Simulation summary

Within HSE06 hybrid DFT, Hf3N4 (hafnium nitride) (space group R-3m, #166) is found to have a calculated smallest direct gap of 2.585 eV. Experimentally, Hf3N4 (I-43d) has a band gap of 2.05 eV (soft X-ray absorption and emission spectroscopy). Cd2ZnO3 (cadmium zinc oxide) (space group Cc, #9) (at a pressure of 10 GPa) was studied in r2SCAN50, where its calculated smallest direct gap equals 6.451 eV. Within HISS+SOC, Al2 As2 In1 N1 (space group Imm2, #44) (using the InAl2NP2 cell parameters) is found to have a calculated smallest direct gap of 1.556 eV. CaHgBr2 (calcium mercury bromide) (space group R-3m, #166) was studied in evGW0@r2SCAN, where its calculated smallest direct gap equals 6.745 eV. Within HISS, CsSr2F5 (cesium strontium fluoride) (space group I4/mmm, #139) is found to have a calculated smallest direct gap of 8.978 eV. Within r2SCAN meta-GGA, Pb2 Se1 Te1 (space group Pmm2, #25) (+2.4% [010] uniaxial strain) is found to have a calculated smallest direct gap of 0.712 eV. Experimentally, unstrained PbSe0.5Te0.5 (alloy, Fm-3m) has a band gap of 0.3 eV (300 K, optical gap). Within DD-r2SCANH+SOC, AlGeTe3 (space group P-31m) (on the lattice of AlSiTe3) is found to have a calculated smallest direct gap of 1.481 eV. CuFe2IO6 (space group R3) was studied in r2SCAN meta-GGA, where its calculated smallest direct gap equals 0.541 eV. Sn2WMoS8 (tin tungsten molybdenum sulfide) (space group P3m1, #156) was studied in HSEsol, where its calculated smallest direct gap equals 1.269 eV. Within DFT-LDA, Be1 Cu2 Ge1 S4 (space group I-42m, #121) (using the BeCu2SiS4 cell parameters) is found to have a calculated smallest direct gap of 0.537 eV. Within HSEsol, Zr3TiO8 (zirconium titanium oxide) (space group P-43m, #215) (+0.8% (001) biaxial strain) is found to have a calculated smallest direct gap of 5.061 eV. Within r2SCAN+D3(BJ), In3 P1 Te4 Zn1 (space group P1, #1) is found to have a calculated smallest direct gap of 1.271 eV. Within DFT-LDA, MgAl2O4 (magnesium aluminum oxide) (space group Imma, #74) is found to have a calculated smallest direct gap of 4.737 eV. Sc2InAlN4 (scandium indium aluminum nitride) (space group C2/m, #12) was studied in rVV10, where its calculated smallest direct gap equals 1.815 eV. Within r2SCAN meta-GGA, RbAuS2 (rubidium gold sulfide) (space group Pmmm, #47) (using the KAuS2 cell parameters) is found to have a calculated smallest direct gap of 1.156 eV. Within DFT (PBEsol), Ge1 Si2 Sn1 (space group Cc, #9) (+1% [001] uniaxial strain) is found to have a calculated smallest direct gap of 0.487 eV. orthorhombic SiS2 (space group Ibam, #72) (-3% [100] uniaxial strain) was studied in optPBE-vdW, where its calculated smallest direct gap equals 3.072 eV. Within HSE06 hybrid DFT, TlHfS2Cl (space group P21/m) is found to have a calculated smallest direct gap of 2.224 eV. Within DD-r2SCANH+SOC, HgZn4Te5 (mercury zinc telluride) (space group R3m, #160) is found to have a calculated smallest direct gap of 1.141 eV. Within HSE06 hybrid DFT, BaCa2S3 (barium calcium sulfide) (space group Immm, #71) is found to have a calculated smallest direct gap of 3.414 eV, a hole mass (harmonic mean over directions) of 0.534 m_e, a shear modulus (Hill average) of 32.72 GPa, a Young's modulus (Hill average) of 81.32 GPa, a Poisson's ratio (Hill average) of 0.243 and a longitudinal speed of sound in a polycrystal of 5.421 km/s. Within HSE06 hybrid DFT, MgCdZn2S4 (space group P3m1) is found to have a calculated smallest direct gap of 2.843 eV. Cs2Zn2SnTe4 (cesium zinc tin telluride) (space group C2/m, #12) (using the Cs2Cd2SnTe4 cell parameters) was studied in DD-RSH-CAM, where its calculated smallest direct gap equals 1.883 eV. cubic double perovskite Sr2AlNbO6 was studied in DD-r2SCANH, where its calculated smallest direct gap equals 5.484 eV. Within HSE06 hybrid DFT, AlB2N3 (space group Cm) (at 12 GPa) is found to have a calculated smallest direct gap of 4.549 eV.